1. Os (#194): MACE-MPA-0 (machine-learned potential) mean atomic volume 14.2 Å3/atom [experiment: volume = 13.99 Å³/atom (diffraction)]